{"compound": "Au5Cu2(31-2) surface", "space_group": "C2/c", "method": "DFT (r2SCAN)", "workfunction [eV]": 5.1}
{"compound": "h-AsRuZr(10-11) surface", "method": "DFT (r2SCAN)", "workfunction [eV]": 3.9}
{"compound": "HfReSi(10-10) surface", "space_group": "P-62m", "method": "DFT (r2SCAN)", "workfunction [eV]": 4.2}
{"compound": "Al4Co5Si(001) surface", "space_group": "P4/mmm", "method": "DFT (r2SCAN)", "workfunction [eV]": 4.7}
{"compound": "Ag6Al2Co(107) surface", "space_group": "I4/mmm", "method": "DFT (r2SCAN)", "workfunction [eV]": 4.5}
{"compound": "ZrN", "space_group": "P63/mmc", "system": "(10-10) surface", "method": "DFT (r2SCAN)", "workfunction [eV]": 3.1, "experimental value": "ZrN (Fm-3m): work function = 3.9 eV"}
{"compound": "PdSe2", "space_group": "Pa-3", "system": "(100) surface", "method": "DFT (r2SCAN)", "workfunction [eV]": 5.0, "experimental value": "PdSe2 (puckered pentagonal layered, Pbca): work function = 4.88 eV (film, 20 layers, Kelvin probe force microscopy)"}
{"compound": "C2Hf3Si(10-10) surface", "space_group": "P6_3/mmc", "method": "DFT (r2SCAN)", "workfunction [eV]": 3.4}
{"compound": "BeRuTi2(102) surface", "space_group": "P4/mmm", "method": "DFT (r2SCAN)", "workfunction [eV]": 4.4}
{"compound": "LaNi4Si(041) surface", "space_group": "Cmmm", "system": "NM calculation", "method": "DFT (r2SCAN)", "workfunction [eV]": 3.6}
{"compound": "La2Ru(107) surface", "space_group": "I4/mmm", "method": "r2SCAN+rVV10", "workfunction [eV]": 2.5}
{"compound": "HgK2(20-23) surface", "space_group": "P6_3/mmc", "method": "r2SCAN+rVV10", "workfunction [eV]": 2.2}
{"compound": "CoZn3(112) surface", "space_group": "I4/mmm", "method": "r2SCAN+rVV10", "workfunction [eV]": 4.7}
{"compound": "B2GeNi6(101) surface", "space_group": "Immm", "system": "NM calculation", "method": "DFT (r2SCAN)", "workfunction [eV]": 5.0}
{"compound": "Ge2Zr(131) surface", "space_group": "Cmcm", "method": "DFT (r2SCAN)", "workfunction [eV]": 4.3}
{"compound": "BaHf2N3(01-13) surface", "space_group": "P-3m1", "method": "DFT-PBEsol", "workfunction [eV]": 2.1}
{"compound": "AuC2V3(0001) surface", "space_group": "P-3m1", "method": "DFT (r2SCAN)", "workfunction [eV]": 5.0}
{"compound": "BiNb3(001) surface", "space_group": "P4/nmm", "method": "DFT (r2SCAN)", "workfunction [eV]": 4.1}
{"compound": "Rh2Y(11-22) surface", "space_group": "P6_3/mmc", "method": "DFT (r2SCAN)", "workfunction [eV]": 3.7}
{"compound": "TiTa2C2", "space_group": "R-3m", "system": "(01-18) surface", "method": "DFT (r2SCAN)", "workfunction [eV]": 3.7}
{"compound": "InLa4RbTe4(113) surface", "space_group": "P2/m", "method": "DFT-PBEsol", "workfunction [eV]": 3.3}
{"compound": "Tm3Ru", "space_group": "Pnma", "system": "(021) surface", "method": "DFT (r2SCAN)", "workfunction [eV]": 3.0}
{"compound": "Nb10O23(001) surface", "space_group": "C2/m", "method": "DFT (r2SCAN)", "workfunction [eV]": 2.8}
{"compound": "Ba4Nd2Cu5TaO14", "space_group": "P4/mbm", "system": "(101) surface", "method": "DFT (r2SCAN)", "workfunction [eV]": 4.2}
{"compound": "PrRu2Si2", "space_group": "I4/mmm", "system": "(001) surface", "method": "DFT (r2SCAN)", "workfunction [eV]": 2.1}
{"compound": "N4Ti5(001) surface", "space_group": "I4/m", "method": "DFT-PBEsol", "workfunction [eV]": 3.1}
{"compound": "CsCl-type NiSi(100) surface", "system": "NM calculation", "method": "DFT (r2SCAN)", "workfunction [eV]": 5.0, "experimental value": "NiSi (Pnma): work function = 4.82 eV"}
{"compound": "monoclinic FeO6Sr2W(112) surface", "method": "DFT (r2SCAN)", "workfunction [eV]": 3.6}
{"compound": "C49-Si2Ti(130) surface", "method": "DFT (r2SCAN)", "workfunction [eV]": 4.3, "experimental value": "Si2Ti (Fddd): work function = 3.95 eV"}
{"compound": "In4Pt2Zr5(011) surface", "space_group": "Pbam", "method": "DFT (r2SCAN)", "workfunction [eV]": 3.8}
{"compound": "Mn3P(110) surface", "space_group": "I-4", "method": "DFT (r2SCAN)", "workfunction [eV]": 3.9}
{"compound": "BiCd2Pb3(112) surface", "space_group": "I4_1/amd", "method": "DFT (r2SCAN)", "workfunction [eV]": 3.9}